| Formula | Symmetry | System | Theory | Remark | Result | measured |
|---|---|---|---|---|---|---|
| rock-salt CdS | Fm-3m, no. 225 | - | SCAN | - | calculated largest gap near EF 0.637 eV; calculated HOMO-LUMO energy gap ΔEHL 0.637 eV | CdS (phase not stated): band gap 2.42 eV (direct, bulk) |
| orthorhombic ordered Ge0.25Si0.75O2 | Pmmm, no. 47 | - | PBE0 | - | calculated largest gap near EF 6.584 eV; calculated HOMO-LUMO energy gap ΔEHL 6.584 eV | - |
| InGaS2 | P-3m1 | - | PBE+D3 | - | calculated largest gap near EF 0.946 eV; calculated HOMO-LUMO energy gap ΔEHL 0.946 eV | - |
| chalcopyrite ZnGeP2 | - | - | PBEsol+U | - | calculated largest gap near EF 1.157 eV; calculated HOMO-LUMO energy gap ΔEHL 1.157 eV | band gap 2.2 eV (chalcopyrite, 298 K) |
| rhombohedral ordered Mg0.4Zn0.6O | R3m, no. 160 | - | WC | - | calculated largest gap near EF 1.126 eV; calculated HOMO-LUMO energy gap ΔEHL 1.126 eV | Mg0.4Zn0.6O (alloy, wurtzite, P63mc): optical gap 4.35 eV (film, 298 K, approximate, excitonic absorption edge, barrier layers, optical transmittance) |
| tetragonal ordered Cd0.8Zn0.2Se | I-4m2, no. 119 | P_{Se} center (site 1 of 3), 20% P doping | r²SCAN+rVV10 | - | calculated largest gap near EF 0.881 eV; calculated HOMO-LUMO energy gap ΔEHL 0.000 eV | - |
| alpha-SnS | Pnma, no. 62 | Pb_{Sn} center, on 1 of 16 sublattice sites | PBEsol | doubtful: it relaxed to a cell whose proportions differ from the given one's by over 8% | calculated largest gap near EF 0.579 eV; calculated HOMO-LUMO energy gap ΔEHL 0.579 eV | undoped SnS (Pnma): band gap 1.08 eV (300 K, optical absorption) |
| K2PdC2 | P-3m1 | neutral H interstitial, 30-atom cell | PBEsol | - | calculated largest gap near EF 0.319 eV; calculated HOMO-LUMO energy gap ΔEHL 0.131 eV | K2PdC2 (P-3m1): optical gap 2.55 eV (at the absorption edge's inflection point, at an unstated temperature, by diffuse reflectance, on a powder) |
| cubic ScN | - | S_{N} center, on 1 of 16 sublattice sites | r²SCAN+rVV10 | - | calculated largest gap near EF 0.253 eV; calculated HOMO-LUMO energy gap ΔEHL 0.000 eV | undoped ScN (Fm-3m): band gap 0.9 eV |
| monoclinic GeSi2N4 | P21/m, no. 11 | Ge_{i}^{0} center, periodic cell with 28 atoms | PBE0@PBE | - | calculated largest gap near EF 3.422 eV; calculated HOMO-LUMO energy gap ΔEHL 3.422 eV | - |
| tetragonal Hf2GeSiO8 | I-4, no. 82 | Sb_{Si} center, on 1 of 5 sublattice sites | AM05 | - | calculated largest gap near EF 2.485 eV; calculated HOMO-LUMO energy gap ΔEHL 0.000 eV | - |
| monoclinic ThTi2O6 | C2/c, no. 15 | H_{i}^{0} center, periodic cell with 36 atoms | HSEsol | - | calculated largest gap near EF 3.419 eV; calculated HOMO-LUMO energy gap ΔEHL 1.429 eV; M_tot per cell 1 μB; max. atomic spin moment ms 0.417 μB | - |
| triclinic In4YGaAl6N12 | P1, no. 1 | - | HSE06@PBE | - | calculated largest gap near EF 2.776 eV; calculated HOMO-LUMO energy gap ΔEHL 2.776 eV | - |
| 2H-WSe2 | - | W_{i}^{0} center, periodic cell with 24 atoms | HSE06@PBE | doubtful: the cells may differ in a second way, such as a distortion that only some of them made, so their differences needn't come from the stated change | calculated largest gap near EF 0.600 eV; calculated HOMO-LUMO energy gap ΔEHL 0.600 eV | undoped WSe2 (P63/mmc): band gap 1.2 eV (indirect) |
| MgZnAl4O8 | I-4m2 | - | PBEsol | - | calculated largest gap near EF 4.419 eV; calculated HOMO-LUMO energy gap ΔEHL 4.419 eV | - |
| tetragonal Ba2SrTi3O9 | P4mm, no. 99 | - | PBE0 | - | calculated largest gap near EF 4.046 eV; calculated HOMO-LUMO energy gap ΔEHL 4.046 eV | - |
| hexagonal CaCdGeP2 | P63mc, no. 186 | - | B3LYP | - | calculated largest gap near EF 1.014 eV; calculated HOMO-LUMO energy gap ΔEHL 1.014 eV | - |
| cubic Na6S2O8FCl | Fm-3m, no. 225 | - | PBE+D3(BJ) | - | calculated largest gap near EF 4.900 eV; calculated HOMO-LUMO energy gap ΔEHL 4.900 eV | - |
| monoclinic Al3PSb2 | Cm, no. 8 | Hg_{Al} center (next to 2 P and 2 Sb), on 1 of 15 sublattice sites | PBE+D3(BJ) | - | calculated largest gap near EF 1.003 eV; calculated HOMO-LUMO energy gap ΔEHL 0.000 eV | - |
| trigonal In8Te2Se3S3 | P3m1, no. 156 | - | HSE06 | - | calculated largest gap near EF 0.862 eV; calculated HOMO-LUMO energy gap ΔEHL 0.862 eV | - |
| TiAsCl | - | neutral Cl vacancy in a sheet, 36-atom cell | PBEsol | doubtful: the moment doesn't fit the electron count, so bands are partly filled on this k-mesh | calculated largest gap near EF 0.473 eV; calculated HOMO-LUMO energy gap ΔEHL 0.000 eV | - |
| cubic perovskite CsCdF3 | Pm-3m | - | SCAN | - | calculated largest gap near EF 3.992 eV; calculated HOMO-LUMO energy gap ΔEHL 3.992 eV | - |
| rhombohedral BaSrTi2O6 | R3m, no. 160 | - | LDA | - | calculated largest gap near EF 1.955 eV; calculated HOMO-LUMO energy gap ΔEHL 1.955 eV | BaSrTi2O6 (alloy, Pm-3m): band gap 3.46 eV (film, optical absorption edge) |
| orthorhombic HfTiZr2O8 | Fmm2, no. 42 | H_{O} center (4-fold site), on 1 of 16 sublattice sites | PBEsol | doubtful: it relaxed to a cell whose proportions differ from the given one's by over 8% | calculated largest gap near EF 3.216 eV; calculated HOMO-LUMO energy gap ΔEHL 0.000 eV | - |